DFT results

crystal, space group, system, expt., theory, remark, result
Y3Au3Ag3Al2Ga, Imm2, +1.2% uniaxial strain along [001], -, PBEsol, -, V/N 19.1 Å³/atom
PbSiO4, Cmmm, -, -, GW (G0W0@HSE06), -, calculated minimum direct energy gap 1.852 eV
BaPt2Zn4, I4/mmm, -, -, SCAN, -, heat of formation -0.42 eV per atom
InGa3NAs3, Pm, (010)-plane biaxial strain: +1%, -, AM05, -, D(E) averaged from about 0.2 eV below to about 0.2 eV above E_F 0.059 states/eV per atom
Ag2CdSiS2Se2, Fmm2, -, -, HLE17, -, electron effective mass 0.22 mₑ
NbC, P-6m2, -, NbC (Fm-3m): volume 11.16 Å³/atom (diffraction), PET-OMat-S (machine-learned potential), -, V/N 11.8 Å³/atom
AgCuCdGeS4, I-4, -, -, PET-MAD-S 1.6+D3(BJ) (machine-learned potential), without LO-TO splitting, highest optical phonon frequency at Γ 359 1/cm
chalcopyrite CuBSe2, I-42d, [001] axis strained uniaxially by -3%, -, CAM-B3LYP, -, V/N 17.0 Å³/atom